## ZrS2, isolated sheet
PBE+D3(BJ) results
ΔH_f: -1.6 eV/atom

## zinc-blende SiGe [F-43m]
DFT (r2SCAN) results
remark: doubtful: it includes the strain energy of another functional's geometry
ΔH_f: 0.0 eV/atom

## wurtzite GaSb [P63mc]
PET-OMat-S (machine-learned potential) results
average volume per atom: 30 Å³/atom

## VTiC2 [#166]
LAK results
density of states within about 0.4 eV of the Fermi energy: 0.383 states/eV per atom

## TaAsP [#123], 1 + 1 superlattice
WC results
remark: doubtful: it includes the strain energy of another functional's geometry
ΔH_f: -0.4 eV/atom

## NbSiC2 [P63mc]
DFT (PBEsol) results
ΔH_f: 0.1 eV/atom

## PdGe [#194]
DFT (r2SCAN) results
ΔH_f: -0.3 eV/atom

## InAlP2 [P-4m2]
DFT (PBE) results
electron band mass: 0.16 m_0

## L21 VCo2Sn
DFT (PBEsol) results
average volume per atom: 13 Å³/atom
experiment: volume 13.46 Å³/atom (diffraction)

## GaS, sheet
optB88-vdW results
conduction band minimum below the vacuum level: 3.6 eV

## PdPtGeSi [Pmn21], 2 + 2 superlattice
PET-OMAD-S (machine-learned potential) results
average volume per atom: 15 Å³/atom

## TaNbCTe [#44]
DFT (r2SCAN) results
average volume per atom: 16 Å³/atom